Relaxed structures from a DFT study of Nb on Sn's site in SnO (P4/nmm)

They can include metastable forms and reference structures, such as a clean host or a free molecule. Learned potentials proposed many of the starting structures, and made any amorphous part.

A periodic cell (NbO24Sn23, charge +1), relaxed in HSE06:
48
Lattice="7.5891 -3.7946 4.7668 3.7946 7.5891 -4.7668 -3.7946 7.5891 4.7668" pbc="T T T"
Sn 2.891 6.702 -1.178
Sn 6.58 6.659 -1.174
Sn 2.895 10.391 -1.184
Sn 2.901 2.893 -1.142
O 4.731 2.81 0.017
O 8.571 2.878 0.006
O 2.843 4.746 -0.027
O 6.614 4.733 0.024
O 4.733 6.646 0.019
O 0.97 6.674 -0.018
O 2.872 8.557 0.007
O 0.95 10.413 -0.017
O 2.818 0.931 0.088
O 0.985 2.811 0.097
O 0.952 14.267 0.082
Nb 0.964 0.948 0.72
Sn 0.983 4.824 1.14
Sn 0.957 8.542 1.13
Sn 4.761 8.549 1.138
Sn 0.976 12.263 1.141
Sn 4.811 0.95 1.171
Sn 4.735 4.753 1.157
Sn 8.481 4.764 1.163
Sn 6.601 -0.899 3.619
Sn 2.822 2.805 3.565
Sn 6.64 2.861 3.617
Sn -0.881 6.591 3.62
Sn 6.636 6.615 3.628
Sn 2.896 6.651 3.631
Sn 2.855 10.437 3.647
Sn 6.597 10.379 3.61
O 4.753 -0.955 4.734
O 2.845 0.932 4.742
O 4.744 2.817 4.736
O 2.862 4.746 4.718
O 6.671 8.54 4.749
O 6.709 -2.828 4.838
O 6.691 0.948 4.762
O 0.967 2.858 4.751
O -0.945 4.748 4.762
O 6.63 4.728 4.767
O 0.972 6.667 4.753
O 4.768 6.653 4.795
O 2.891 8.559 4.806
Sn 4.735 0.95 5.88
Sn 0.99 4.738 5.882
Sn 4.728 4.714 5.898
Sn 4.781 8.545 5.921

A periodic cell (NbO24Sn23, charge +3), relaxed in HSE06:
48
Lattice="7.5891 -3.7946 4.7668 3.7946 7.5891 -4.7668 -3.7946 7.5891 4.7668" pbc="T T T"
Sn 2.893 2.878 -1.141
Sn 2.914 6.746 -1.144
Sn 6.537 6.698 -1.117
Sn 2.908 10.351 -1.128
O 2.837 4.784 -0.101
O 1.001 6.704 -0.096
O 0.972 10.374 -0.071
O 4.708 2.797 -0.004
O 8.56 2.914 0.002
O 6.574 4.777 -0.033
O 4.705 6.655 0.081
O 6.609 8.513 0.074
O 2.871 8.552 0.075
O 4.736 10.431 0.066
O 2.73 0.928 0.176
O 0.992 2.75 0.175
O 0.939 14.342 0.182
Nb 0.945 0.953 0.899
Sn 4.705 4.738 1.136
Sn 8.419 4.78 1.147
Sn 0.99 4.875 1.103
Sn 0.92 8.527 1.114
Sn 0.974 12.211 1.12
Sn 4.841 0.954 1.171
Sn 4.733 8.538 1.24
Sn 6.609 -0.884 3.627
Sn 2.77 2.765 3.64
Sn 6.621 2.862 3.562
Sn -0.884 6.605 3.632
Sn 6.605 6.602 3.605
Sn 2.89 6.66 3.614
Sn 2.848 10.427 3.62
Sn 6.596 10.384 3.646
O 4.711 -0.95 4.673
O 6.718 0.965 4.739
O 4.693 2.776 4.677
O -0.961 4.711 4.702
O 2.824 4.704 4.67
O 6.596 4.703 4.737
O 0.959 6.686 4.737
O 6.686 8.526 4.743
O 4.747 6.647 4.802
O 2.906 8.57 4.804
O 6.765 -2.797 4.932
Sn 4.748 0.947 5.875
Sn 4.712 4.703 5.868
Sn 0.975 4.753 5.872
Sn 4.779 8.549 5.917

A periodic cell (NbO24Sn23, charge -1, net moment 2 μB), relaxed in HSE06:
48
Lattice="7.5891 -3.7946 4.7668 3.7946 7.5891 -4.7668 -3.7946 7.5891 4.7668" pbc="T T T"
Sn 2.923 6.752 -1.278
Sn 2.955 10.326 -1.286
Sn 6.54 6.723 -1.226
Sn 2.845 2.841 -1.075
O 4.762 2.82 0.021
O 8.529 2.836 0.047
O 2.847 4.688 0.042
O 6.627 4.743 -0.002
O 4.72 6.637 -0.008
O 0.95 6.674 0.006
O 2.841 8.549 -0.023
O 6.627 8.543 -0.006
O 0.955 10.431 -0.04
O 2.85 0.934 0.124
O 0.932 2.776 0.083
O 10.384 4.74 0.054
O 0.919 14.279 0.057
Nb 0.902 0.937 0.965
Sn 0.979 4.799 1.145
Sn 8.495 4.785 1.144
Sn 4.737 8.548 1.132
Sn 0.957 8.553 1.118
Sn 0.993 12.281 1.133
Sn 4.772 0.947 1.172
Sn 4.74 4.753 1.152
Sn 2.772 2.771 3.524
Sn 6.61 -0.942 3.647
Sn 6.652 2.849 3.627
Sn 2.867 6.633 3.639
Sn 6.639 6.644 3.632
Sn -0.927 6.644 3.677
Sn 2.851 10.435 3.652
Sn 6.592 10.418 3.663
O 4.734 -0.909 4.746
O 4.765 2.822 4.746
O 6.682 0.947 4.757
O 0.943 2.861 4.757
O 2.846 4.747 4.75
O -0.932 4.803 4.805
O 6.633 4.753 4.758
O 4.749 6.64 4.788
O 0.982 6.665 4.774
O 2.871 8.537 4.787
O 6.64 8.536 4.787
Sn 4.745 0.961 5.9
Sn 0.965 4.744 5.906
Sn 4.717 4.707 5.892
Sn 4.75 8.523 5.956

A periodic cell (NbO24Sn23, charge -3), relaxed in HSE06 with forces of up to 0.25 eV/Å left:
48
Lattice="7.5891 -3.7946 4.7668 3.7946 7.5891 -4.7668 -3.7946 7.5891 4.7668" pbc="T T T"
Sn 3.212 6.98 -1.681
Sn 3.14 10.165 -1.712
Sn 6.61 6.621 -1.228
Sn 2.877 2.873 -1.031
O 2.807 8.545 -0.184
O 4.725 6.622 -0.095
O 0.887 2.766 0.057
O 4.79 2.794 0.083
O 8.496 2.848 0.078
O 6.616 4.699 0.073
O 8.495 6.612 0.082
O 0.913 14.325 0.116
O 2.825 0.966 0.215
O 2.821 4.546 0.21
O 10.373 4.723 0.173
O 0.757 6.592 0.229
O 0.802 10.514 0.229
Nb 0.91 0.965 0.966
Sn 4.701 8.569 0.99
Sn 1.003 8.547 1.099
Sn 4.81 0.945 1.23
Sn 0.946 4.758 1.194
Sn 4.685 4.796 1.213
Sn 8.435 4.76 1.24
Sn 1.025 12.321 1.232
Sn 2.473 2.415 3.039
Sn 6.527 -0.971 3.684
Sn 6.663 2.83 3.726
Sn -0.909 6.619 3.733
Sn 2.905 6.615 3.704
Sn 6.719 6.71 3.709
Sn 2.837 10.426 3.698
Sn 6.575 10.435 3.713
O 0.93 2.859 4.601
O 2.823 0.918 4.669
O 6.694 4.801 4.723
O 6.609 0.832 4.784
O 0.972 6.71 4.796
O 4.844 6.707 4.799
O 2.89 8.524 4.826
O 4.952 2.87 4.939
O 2.904 4.938 4.944
O 6.639 8.655 4.869
O -0.943 4.94 4.958
Sn 4.684 1.007 5.927
Sn 0.995 4.67 5.874
Sn 4.774 4.733 5.926
Sn 4.774 8.546 6.025

A periodic cell (NbO24Sn23, charge -2, net moment 3 μB), relaxed in HSE06:
48
Lattice="7.5891 -3.7946 4.7668 3.7946 7.5891 -4.7668 -3.7946 7.5891 4.7668" pbc="T T T"
Sn 3.289 7.095 -1.621
Sn 6.656 6.598 -1.192
Sn 2.826 10.463 -1.227
Sn 2.838 2.883 -1.047
O 4.752 6.635 -0.064
O 2.825 8.557 -0.068
O 0.866 2.764 0.032
O 6.631 4.704 0.038
O 0.962 10.498 0.043
O 2.837 0.949 0.11
O 4.776 2.818 0.061
O 8.525 2.819 0.08
O 10.41 4.709 0.107
O 8.514 6.612 0.06
O 2.803 4.558 0.202
O 0.739 6.624 0.215
Nb 0.935 0.938 0.99
Sn 0.958 8.508 1.137
Sn 4.739 8.535 1.084
Sn 4.766 0.951 1.215
Sn 8.47 4.75 1.208
Sn 0.932 4.766 1.177
Sn 4.671 4.76 1.185
Sn 1.021 12.324 1.186
Sn 2.403 2.407 3.142
Sn 6.576 -0.974 3.666
Sn 6.656 2.853 3.706
Sn -0.895 6.641 3.678
Sn 2.875 6.631 3.702
Sn 6.669 6.694 3.663
Sn 2.84 10.41 3.696
Sn 6.612 10.413 3.711
O 2.848 0.925 4.689
O 0.924 2.837 4.684
O 6.617 0.854 4.754
O -0.906 4.778 4.797
O 6.673 4.855 4.75
O -2.805 6.661 4.822
O 0.944 6.674 4.827
O 4.796 6.711 4.775
O 4.942 2.876 4.913
O 2.886 4.899 4.883
O 2.855 8.525 4.857
O 6.671 8.583 4.871
Sn 4.726 1.014 5.891
Sn 1.038 4.707 5.897
Sn 4.745 4.73 5.911
Sn 4.763 8.529 6.015

A periodic cell (NbO24Sn23, charge +1, net moment 2 μB), relaxed in HSE06 with forces of up to 0.16 eV/Å left:
48
Lattice="7.5891 -3.7946 4.7668 3.7946 7.5891 -4.7668 -3.7946 7.5891 4.7668" pbc="T T T"
Sn 2.858 2.834 -1.133
Sn 2.915 6.713 -1.143
Sn 6.583 6.683 -1.13
Sn 2.91 10.387 -1.136
O 2.858 4.765 -0.084
O 1.002 6.679 -0.071
O 0.971 10.406 -0.063
O 4.734 2.804 -0.013
O 8.565 2.881 -0.005
O 6.61 4.759 -0.029
O 6.632 8.524 0.048
O 2.89 8.556 0.05
O 2.795 0.928 0.092
O 0.982 2.795 0.093
O 4.736 6.653 0.065
O 4.756 10.441 0.052
O 0.95 14.275 0.072
Nb 0.95 0.942 0.97
Sn 4.731 4.729 1.119
Sn 0.995 4.807 1.103
Sn 8.498 4.768 1.124
Sn 0.948 8.536 1.109
Sn 0.971 12.277 1.112
Sn 4.794 0.947 1.159
Sn 4.761 8.551 1.223
Sn 6.652 -0.931 3.631
Sn 2.806 2.796 3.626
Sn 6.651 2.852 3.582
Sn -0.925 6.636 3.631
Sn 6.633 6.619 3.605
Sn 2.876 6.657 3.618
Sn 2.855 10.425 3.624
Sn 6.635 10.425 3.633
O 4.735 -0.938 4.699
O 6.702 0.961 4.744
O 4.726 2.805 4.704
O -0.937 4.726 4.723
O 2.84 4.729 4.7
O 6.625 4.719 4.742
O 0.964 6.675 4.744
O 6.673 8.531 4.732
O 6.705 -2.823 4.833
O 4.758 6.644 4.781
O 2.892 8.554 4.793
Sn 4.767 0.955 5.878
Sn 4.734 4.717 5.87
Sn 0.979 4.763 5.881
Sn 4.78 8.542 5.9

A periodic cell (NbO24Sn23, net moment 3 μB), relaxed in HSE06:
48
Lattice="7.5891 -3.7946 4.7668 3.7946 7.5891 -4.7668 -3.7946 7.5891 4.7668" pbc="T T T"
Sn 2.897 6.686 -1.196
Sn 6.593 6.696 -1.184
Sn 2.896 10.407 -1.195
Sn 2.886 2.822 -1.111
O 0.973 10.433 -0.054
O 4.78 2.831 0.008
O 8.524 2.845 0.029
O 2.867 4.728 -0.03
O 6.63 4.768 -0.039
O 0.995 6.659 -0.041
O 4.735 6.651 0.008
O 2.863 8.554 -0.029
O 2.907 0.932 0.09
O 0.973 2.776 0.053
O 10.38 4.754 0.064
Nb 0.94 0.942 0.958
Sn 4.759 4.748 1.128
Sn 0.989 4.78 1.119
Sn 8.499 4.779 1.136
Sn 0.966 8.542 1.102
Sn 4.746 8.555 1.145
Sn 0.98 12.302 1.12
Sn 4.794 0.941 1.159
Sn 6.625 -0.946 3.635
Sn 2.811 2.807 3.562
Sn 6.669 2.843 3.583
Sn 2.872 6.633 3.612
Sn 6.644 6.641 3.607
Sn -0.902 6.652 3.648
Sn 2.86 10.43 3.625
Sn 6.6 10.436 3.656
O 4.72 -0.898 4.72
O 6.7 0.949 4.742
O 4.755 2.819 4.691
O 2.858 4.719 4.725
O 6.653 4.737 4.733
O -0.934 4.759 4.748
O 2.832 0.965 4.767
O 0.948 2.859 4.76
O 0.995 6.639 4.76
O 4.758 6.631 4.769
O -2.847 6.701 4.801
O 2.88 8.527 4.759
O 6.656 8.542 4.762
Sn 4.753 0.975 5.87
Sn 0.98 4.742 5.888
Sn 4.749 4.711 5.869
Sn 4.753 8.521 5.916

A periodic cell (NbO24Sn23, net moment 1 μB), relaxed in HSE06 with forces of up to 0.13 eV/Å left:
48
Lattice="7.5891 -3.7946 4.7668 3.7946 7.5891 -4.7668 -3.7946 7.5891 4.7668" pbc="T T T"
Sn 2.916 6.71 -1.194
Sn 6.576 6.681 -1.187
Sn 2.922 10.383 -1.199
Sn 2.864 2.858 -1.129
O 4.752 2.818 -0.004
O 8.559 2.865 0.01
O 2.859 4.737 -0.03
O 6.628 4.75 -0.008
O 4.735 6.639 0.023
O 0.982 6.67 -0.034
O 6.641 8.533 -0.002
O 2.866 8.553 0.005
O 0.96 10.419 -0.041
O 0.945 14.257 0.039
O 2.816 0.935 0.066
O 0.967 2.812 0.057
Nb 0.944 0.944 0.892
Sn 4.742 4.739 1.14
Sn 0.986 4.799 1.12
Sn 8.508 4.774 1.136
Sn 0.957 8.541 1.117
Sn 4.761 8.548 1.148
Sn 0.98 12.284 1.123
Sn 4.785 0.95 1.153
Sn 6.639 -0.92 3.618
Sn 2.801 2.793 3.56
Sn 6.651 2.855 3.595
Sn -0.921 6.619 3.63
Sn 6.641 6.625 3.612
Sn 2.878 6.651 3.62
Sn 2.86 10.437 3.631
Sn 6.628 10.41 3.625
O 4.751 -0.927 4.722
O 6.693 0.961 4.74
O 4.753 2.82 4.72
O 2.855 4.738 4.713
O 6.639 4.73 4.749
O 6.659 8.531 4.747
O 6.682 -2.83 4.8
O 0.959 2.862 4.774
O -0.932 4.751 4.756
O 4.763 6.639 4.778
O 0.973 6.662 4.75
O 2.89 8.546 4.784
Sn 4.758 0.955 5.877
Sn 4.728 4.712 5.877
Sn 0.98 4.753 5.89
Sn 4.777 8.541 5.916

A periodic cell (NbO24Sn23, charge +2, net moment 1 μB), relaxed in DD-RSH-CAM:
48
Lattice="7.5891 -3.7946 4.7668 3.7946 7.5891 -4.7668 -3.7946 7.5891 4.7668" pbc="T T T"
Sn 2.904 2.887 -1.131
Sn 2.898 6.716 -1.13
Sn 6.567 6.677 -1.11
Sn 2.887 10.386 -1.12
O 2.847 4.768 -0.07
O 0.992 6.683 -0.057
O 4.722 2.804 0.006
O 8.561 2.894 0.001
O 6.593 4.762 -0.007
O 6.621 8.526 0.031
O 2.875 8.558 0.048
O 0.956 10.398 -0.037
O 4.748 10.448 0.026
O 2.783 0.919 0.114
O 1.004 2.78 0.116
O 4.721 6.657 0.062
O 0.939 14.305 0.114
Nb 0.957 0.951 0.786
Sn 4.823 0.948 1.148
Sn 4.723 4.748 1.131
Sn 0.987 4.838 1.103
Sn 8.457 4.768 1.14
Sn 0.942 8.533 1.112
Sn 0.962 12.251 1.115
Sn 4.749 8.554 1.178
Sn 6.594 -0.891 3.641
Sn 2.808 2.801 3.63
Sn 6.638 2.858 3.601
Sn -0.878 6.596 3.64
Sn 2.891 6.649 3.632
Sn 6.624 6.605 3.629
Sn 2.847 10.434 3.647
Sn 6.587 10.379 3.641
O 4.722 -0.944 4.709
O 4.722 2.799 4.701
O -0.959 4.73 4.736
O 2.85 4.719 4.701
O 6.619 4.71 4.748
O 0.971 6.667 4.741
O 6.67 8.533 4.737
O 6.704 0.954 4.751
O 4.76 6.644 4.791
O 2.895 8.559 4.795
O 6.73 -2.8 4.883
Sn 4.738 0.96 5.861
Sn 0.983 4.745 5.86
Sn 4.732 4.712 5.865
Sn 4.772 8.538 5.894

A periodic cell (NbO24Sn23, charge +1), relaxed in DD-RSH-CAM:
48
Lattice="7.5891 -3.7946 4.7668 3.7946 7.5891 -4.7668 -3.7946 7.5891 4.7668" pbc="T T T"
Sn 2.886 6.697 -1.158
Sn 6.587 6.659 -1.153
Sn 2.891 10.395 -1.165
Sn 2.906 2.898 -1.127
O 4.733 2.813 0.019
O 8.569 2.875 0.007
O 2.844 4.746 -0.021
O 6.618 4.733 0.025
O 4.735 6.647 0.013
O 0.97 6.671 -0.014
O 2.871 8.556 0.002
O 0.95 10.415 -0.012
O 2.819 0.932 0.082
O 0.986 2.812 0.091
O 0.953 14.267 0.08
Nb 0.965 0.949 0.689
Sn 0.981 4.82 1.125
Sn 4.739 4.756 1.14
Sn 8.485 4.763 1.149
Sn 0.957 8.542 1.113
Sn 4.76 8.548 1.118
Sn 0.975 12.267 1.128
Sn 4.808 0.951 1.154
Sn 6.597 -0.897 3.635
Sn 2.825 2.809 3.584
Sn 6.641 2.861 3.634
Sn -0.878 6.588 3.636
Sn 2.891 6.648 3.647
Sn 6.638 6.617 3.645
Sn 6.595 10.376 3.629
Sn 2.855 10.436 3.666
O 4.755 -0.953 4.741
O 2.846 0.933 4.742
O 4.745 2.818 4.735
O 0.966 2.858 4.748
O 2.86 4.746 4.722
O 6.708 -2.828 4.835
O 6.69 0.949 4.761
O -0.946 4.748 4.764
O 6.632 4.729 4.764
O 0.971 6.664 4.755
O 4.767 6.652 4.788
O 6.669 8.539 4.753
O 2.887 8.557 4.805
Sn 4.735 0.954 5.865
Sn 0.989 4.735 5.867
Sn 4.731 4.715 5.88
Sn 4.776 8.54 5.903

A periodic cell (NbO24Sn23, net moment 1 μB), relaxed in DD-RSH-CAM:
48
Lattice="7.5891 -3.7946 4.7668 3.7946 7.5891 -4.7668 -3.7946 7.5891 4.7668" pbc="T T T"
Sn 2.907 6.704 -1.175
Sn 6.575 6.685 -1.175
Sn 2.924 10.381 -1.18
Sn 2.862 2.858 -1.119
O 2.823 0.937 0.048
O 4.742 2.816 -0.001
O 8.567 2.864 0.002
O 2.857 4.741 -0.029
O 6.625 4.733 0
O 4.74 6.637 0.014
O 0.972 6.674 -0.033
O 6.643 8.525 -0.009
O 2.872 8.551 -0.001
O 0.959 10.416 -0.042
O 0.951 14.251 0.037
O 0.972 2.822 0.052
Nb 0.959 0.947 0.859
Sn 4.78 0.953 1.139
Sn 4.743 4.741 1.123
Sn 0.985 4.8 1.102
Sn 8.508 4.769 1.114
Sn 0.956 8.544 1.099
Sn 4.762 8.545 1.135
Sn 0.986 12.284 1.1
Sn 6.636 -0.932 3.642
Sn 2.805 2.792 3.58
Sn 6.646 2.855 3.618
Sn -0.918 6.625 3.646
Sn 6.641 6.629 3.63
Sn 2.876 6.65 3.639
Sn 6.631 10.413 3.646
Sn 2.856 10.431 3.651
O 4.754 -0.941 4.725
O 6.684 0.959 4.746
O 4.744 2.824 4.731
O 6.631 4.736 4.75
O 2.85 4.751 4.718
O 6.661 8.531 4.749
O 6.688 -2.835 4.797
O 0.968 2.857 4.772
O -0.925 4.751 4.754
O 4.759 6.649 4.777
O 0.971 6.673 4.754
O 2.885 8.553 4.795
Sn 4.756 0.952 5.861
Sn 4.728 4.717 5.868
Sn 0.98 4.753 5.872
Sn 4.776 8.541 5.898

A periodic cell (NbO24Sn23, charge +3), relaxed in DD-RSH-CAM:
48
Lattice="7.5891 -3.7946 4.7668 3.7946 7.5891 -4.7668 -3.7946 7.5891 4.7668" pbc="T T T"
Sn 2.899 2.889 -1.124
Sn 2.903 6.734 -1.13
Sn 6.546 6.694 -1.105
Sn 2.9 10.357 -1.116
O 2.838 4.785 -0.084
O 0.999 6.7 -0.083
O 0.972 10.378 -0.06
O 2.835 12.297 -0.055
O 4.711 2.805 0.001
O 8.557 2.911 0.007
O 6.58 4.778 -0.027
O 4.706 6.655 0.063
O 2.869 8.549 0.057
O 6.609 8.516 0.06
O 4.735 10.429 0.052
O 2.732 0.929 0.159
O 0.992 2.752 0.164
O 0.94 14.339 0.174
Nb 0.947 0.953 0.863
Sn 4.713 4.748 1.119
Sn 8.426 4.778 1.135
Sn 0.985 4.867 1.094
Sn 0.926 8.527 1.099
Sn 0.974 12.217 1.113
Sn 4.835 0.955 1.155
Sn 4.731 8.537 1.203
Sn 6.601 -0.881 3.645
Sn 6.622 2.861 3.585
Sn -0.878 6.597 3.649
Sn 6.609 6.605 3.627
Sn 2.885 6.656 3.633
Sn 2.848 10.428 3.64
Sn 2.777 2.774 3.653
Sn 6.593 10.378 3.666
O 4.71 -0.948 4.685
O 6.714 0.966 4.742
O 4.694 2.78 4.684
O 2.825 4.704 4.681
O 6.6 4.706 4.738
O 0.96 6.68 4.743
O 4.746 6.646 4.796
O 6.684 8.524 4.753
O 2.901 8.567 4.803
O 6.764 -2.799 4.924
Sn 4.741 0.952 5.86
Sn 0.976 4.743 5.858
Sn 4.717 4.707 5.854
Sn 4.771 8.543 5.901

A periodic cell (NbO24Sn23, charge -1, net moment 2 μB), relaxed in DD-RSH-CAM:
48
Lattice="7.5891 -3.7946 4.7668 3.7946 7.5891 -4.7668 -3.7946 7.5891 4.7668" pbc="T T T"
Sn 2.918 6.744 -1.251
Sn 2.942 10.336 -1.263
Sn 6.548 6.716 -1.203
Sn 2.85 2.844 -1.063
O 4.765 2.822 0.025
O 8.528 2.835 0.047
O 2.848 4.684 0.048
O 6.631 4.741 0.004
O 4.723 6.638 -0.008
O 0.946 6.672 0.007
O 2.839 8.55 -0.029
O 6.625 8.543 -0.01
O 0.948 10.433 -0.031
O 0.921 14.269 0.045
O 2.869 0.934 0.099
O 0.938 2.785 0.069
O 10.378 4.74 0.053
Nb 0.922 0.936 0.935
Sn 0.977 4.796 1.13
Sn 4.743 4.754 1.137
Sn 8.501 4.784 1.133
Sn 0.954 8.552 1.102
Sn 4.736 8.551 1.114
Sn 0.991 12.286 1.122
Sn 4.77 0.946 1.155
Sn 2.774 2.775 3.547
Sn 6.65 2.847 3.643
Sn 6.613 -0.946 3.667
Sn -0.926 6.64 3.688
Sn 2.864 6.632 3.656
Sn 6.636 6.645 3.652
Sn 2.85 10.434 3.672
Sn 6.595 10.421 3.685
O 4.736 -0.909 4.748
O 4.764 2.823 4.745
O 2.845 4.747 4.75
O 6.679 0.947 4.758
O 0.941 2.862 4.753
O -0.933 4.809 4.811
O 6.631 4.753 4.756
O 4.746 6.639 4.787
O 0.983 6.662 4.775
O 2.868 8.536 4.787
O 6.636 8.537 4.791
Sn 4.742 0.963 5.882
Sn 0.964 4.744 5.889
Sn 4.716 4.708 5.876
Sn 4.745 8.522 5.937

A periodic cell (NbO24Sn23, charge -3), relaxed in DD-RSH-CAM with forces of up to 0.38 eV/Å left:
48
Lattice="7.5891 -3.7946 4.7668 3.7946 7.5891 -4.7668 -3.7946 7.5891 4.7668" pbc="T T T"
Sn 3.22 6.977 -1.682
Sn 3.144 10.159 -1.707
Sn 6.623 6.614 -1.206
Sn 2.876 2.871 -1.018
O 2.822 8.537 -0.19
O 4.729 6.619 -0.104
O 0.876 2.759 0.05
O 4.79 2.789 0.081
O 8.5 2.851 0.087
O 6.617 4.697 0.075
O 8.493 6.608 0.085
O 0.912 14.33 0.108
O 2.819 0.966 0.204
O 2.808 4.522 0.223
O 10.367 4.72 0.169
O 0.723 6.59 0.238
O 0.789 10.52 0.232
Nb 0.908 0.963 0.972
Sn 4.704 8.568 0.978
Sn 1.004 8.55 1.072
Sn 4.813 0.944 1.215
Sn 0.936 4.762 1.183
Sn 4.676 4.793 1.196
Sn 8.431 4.76 1.23
Sn 1.034 12.316 1.218
Sn 2.484 2.399 3.046
Sn 6.516 -0.974 3.692
Sn 6.651 2.833 3.745
Sn -0.902 6.621 3.743
Sn 2.908 6.63 3.724
Sn 6.72 6.715 3.726
Sn 2.84 10.426 3.726
Sn 6.573 10.438 3.725
O 0.935 2.848 4.587
O 2.821 0.91 4.664
O 6.692 4.809 4.722
O 6.602 0.82 4.784
O 0.971 6.72 4.795
O 4.853 6.718 4.798
O 2.896 8.526 4.835
O 2.904 4.961 4.946
O 6.646 8.667 4.87
O 4.965 2.872 4.955
O -0.941 4.959 4.962
Sn 4.685 1.009 5.916
Sn 0.998 4.663 5.853
Sn 4.771 4.737 5.909
Sn 4.787 8.549 6.012

A periodic cell (NbO24Sn23, charge -2, net moment 3 μB), relaxed in DD-RSH-CAM with forces of up to 0.20 eV/Å left:
48
Lattice="7.5891 -3.7946 4.7668 3.7946 7.5891 -4.7668 -3.7946 7.5891 4.7668" pbc="T T T"
Sn 3.29 7.096 -1.606
Sn 6.674 6.586 -1.158
Sn 2.81 10.481 -1.194
Sn 2.84 2.875 -1.041
O 4.755 6.638 -0.07
O 2.829 8.559 -0.077
O 0.858 2.761 0.005
O 6.638 4.699 0.039
O 0.964 10.51 0.046
O 2.837 0.952 0.091
O 4.782 2.814 0.063
O 8.526 2.813 0.082
O 10.4 4.704 0.101
O 8.512 6.604 0.065
O 2.799 4.533 0.213
O 0.716 6.616 0.222
Nb 0.932 0.939 0.972
Sn 0.955 8.504 1.12
Sn 4.743 8.54 1.069
Sn 4.757 0.947 1.198
Sn 8.475 4.745 1.194
Sn 0.921 4.754 1.153
Sn 4.666 4.752 1.169
Sn 1.021 12.334 1.168
Sn 2.39 2.384 3.132
Sn 6.568 -0.979 3.676
Sn 6.645 2.853 3.724
Sn -0.898 6.638 3.688
Sn 2.877 6.636 3.724
Sn 6.672 6.703 3.682
Sn 2.842 10.403 3.719
Sn 6.609 10.413 3.724
O 6.603 0.843 4.748
O 2.846 0.924 4.684
O 0.926 2.835 4.669
O 6.683 4.868 4.745
O -0.909 4.778 4.795
O -2.804 6.659 4.814
O 0.934 6.672 4.826
O 4.806 6.729 4.771
O 4.968 2.891 4.947
O 2.899 4.938 4.919
O 2.853 8.517 4.868
O 6.679 8.592 4.871
Sn 4.726 1.019 5.875
Sn 1.043 4.706 5.88
Sn 4.762 4.747 5.909
Sn 4.772 8.53 5.997

A periodic cell (NbO24Sn23, charge +1, net moment 2 μB), relaxed in DD-RSH-CAM:
48
Lattice="7.5891 -3.7946 4.7668 3.7946 7.5891 -4.7668 -3.7946 7.5891 4.7668" pbc="T T T"
Sn 2.866 2.84 -1.119
Sn 2.909 6.704 -1.126
Sn 6.589 6.682 -1.112
Sn 2.9 10.391 -1.116
O 2.862 4.768 -0.073
O 1.003 6.677 -0.065
O 0.972 10.405 -0.051
O 4.739 2.814 -0.011
O 8.56 2.879 0.001
O 6.612 4.765 -0.026
O 6.631 8.528 0.043
O 2.883 8.553 0.044
O 4.756 10.442 0.045
O 2.809 0.932 0.074
O 0.985 2.808 0.076
O 4.736 6.649 0.058
O 0.952 14.269 0.067
Nb 0.961 0.949 0.932
Sn 4.794 0.948 1.137
Sn 4.736 4.735 1.113
Sn 0.99 4.802 1.094
Sn 8.504 4.766 1.116
Sn 0.947 8.533 1.105
Sn 0.969 12.284 1.102
Sn 4.755 8.549 1.192
Sn 6.65 -0.932 3.65
Sn 2.806 2.797 3.633
Sn 6.651 2.85 3.595
Sn 6.636 6.62 3.625
Sn 2.873 6.652 3.627
Sn 2.856 10.428 3.639
Sn -0.923 6.635 3.652
Sn 6.636 10.427 3.663
O 4.73 -0.935 4.707
O 6.699 0.964 4.745
O 4.718 2.808 4.698
O -0.935 4.721 4.728
O 2.842 4.72 4.699
O 6.628 4.717 4.742
O 0.969 6.666 4.746
O 6.669 8.528 4.741
O 6.699 -2.82 4.831
O 4.755 6.64 4.777
O 2.891 8.551 4.784
Sn 4.763 0.961 5.861
Sn 4.738 4.719 5.858
Sn 0.98 4.757 5.868
Sn 4.772 8.536 5.885

A periodic cell (NbO24Sn23, net moment 1 μB), relaxed in DD-RSH-CAM:
48
Lattice="7.5891 -3.7946 4.7668 3.7946 7.5891 -4.7668 -3.7946 7.5891 4.7668" pbc="T T T"
Sn 2.892 6.677 -1.171
Sn 6.599 6.69 -1.16
Sn 2.887 10.415 -1.171
Sn 2.893 2.827 -1.098
O 0.979 2.788 0.035
O 4.784 2.837 0.012
O 8.521 2.842 0.031
O 2.87 4.729 -0.022
O 6.633 4.769 -0.036
O 0.994 6.656 -0.038
O 4.737 6.651 0.007
O 2.861 8.553 -0.035
O 0.97 10.435 -0.046
O 2.93 0.934 0.066
O 10.369 4.754 0.062
Nb 0.957 0.944 0.926
Sn 4.793 0.941 1.14
Sn 0.985 4.775 1.103
Sn 4.763 4.751 1.114
Sn 8.502 4.776 1.123
Sn 0.965 8.54 1.086
Sn 4.744 8.556 1.124
Sn 0.977 12.307 1.106
Sn 2.813 2.813 3.583
Sn 6.666 2.841 3.6
Sn 2.868 6.633 3.629
Sn 6.644 6.641 3.627
Sn 2.86 10.429 3.644
Sn 6.623 -0.949 3.656
Sn -0.899 6.649 3.661
Sn 6.6 10.438 3.679
O 4.716 -0.897 4.726
O 6.694 0.949 4.744
O 4.751 2.822 4.692
O 2.857 4.717 4.725
O 6.652 4.736 4.733
O 2.83 0.967 4.76
O 0.946 2.859 4.758
O -0.933 4.758 4.754
O 0.997 6.633 4.763
O 4.755 6.63 4.766
O -2.843 6.69 4.788
O 2.878 8.525 4.758
O 6.652 8.541 4.766
Sn 4.749 0.977 5.853
Sn 0.981 4.741 5.874
Sn 4.75 4.714 5.853
Sn 4.748 8.519 5.899
